Calculated properties

| Formula | Space group | Case | experiment | Theory | Calculated smallest direct gap [eV] |
|---|---|---|---|---|---|
| ordered Hf0.5Ti0.5O2 | I-4m2 | pressurized to 5 GPa | - | HSE06 | 4.059 |
| ordered Cd0.5Zn0.5S | R3m | - | - | PBE0@PBE | 3.092 |
| Sn3PtS6Se2 | Cm | pressurized to 1 GPa | - | GW (G0W0 from PBE) | 1.271 |
| ordered In0.5Al0.5GaO3 | R3 | +1% axial strain in the [1-100] direction | - | PBE | 2.522 |
| Sr3Zr2TiO9 | Cmmm | - | - | PBE | 2.904 |
| cubic BaZrO3 | Pm-3m | +3% biaxial strain in the (001) plane, other dimensions held | unstrained BaZrO3 (cubic perovskite, Pm-3m): smallest direct gap 5.3 eV (Gamma-Gamma) | GW (G0W0 from PBEsol) | 4.708 |
| ordered PbS0.375Se0.625 | Pm | (001) plane strained biaxially by +1.6%, remaining dimensions unchanged | - | HSE06 | 0.952 |
| willemite-II silicon nitride | - | - | Si3N4 (Fd-3m): band gap 5.05 eV | PBE0@PBE | 6.440 |